[r2SCAN] bismuth phosphate [P2₁/m, monoclinic]: rate of change of the top mode's frequency with pressure = 5.0 cm-1/GPa, γ_i of the highest-frequency mode = 0.26, γ_min for phonon modes with ω ≥ 50 cm-1 = -2.16, B_0 = 55 GPa [experiment: BiPO4 (monazite-type monoclinic (phase II), P21/c): bulk modulus 101 GPa (300 K, high-pressure powder XRD)]
[r2SCAN] Gd3ScO6 [Cmc21]: rate of change of the top mode's frequency with pressure = 3.6 cm-1/GPa, γ_i of the highest-frequency mode = 0.80, γ_min for phonon modes with ω ≥ 50 cm-1 = 0.6, B_0 = 141 GPa